DFT results

At the DFT-LDA level, Rb2TeBr3Cl3 (Fmm2) shows an atomic volume of 29.2 A^3/atom. According to MACE-MPA-0 (machine-learned potential), monoclinic KO3Cl (P21/m) has an atomic volume of 19.1 A^3/atom. As measured, it has a volume of 17.05 Å³/atom (diffraction). According to MACE-MPA-0+D3(BJ) (machine-learned potential), zinc-blende SnC (F-43m) has an atomic volume of 15.7 A^3/atom. According to GGA-PBE, CrWN2 (P-3m1) has an atomic volume of 9.2 A^3/atom. At the PET-OMat-S (machine-learned potential) level, In2GaAl3SbAs5 (Cm) shows an atomic volume of 26.5 A^3/atom. At the MACE-MPA-0 (machine-learned potential) level, CoAg3 (Pm-3m) shows an atomic volume of 16.5 A^3/atom. According to GGA-PBEsol, ordered Hf0.5Zr0.5O2 (P21) has an atomic volume of 11.1 A^3/atom. At the MACE-MPA-0 (machine-learned potential) level, ZnInAlO4 (Imma) shows an atomic volume of 11.5 A^3/atom.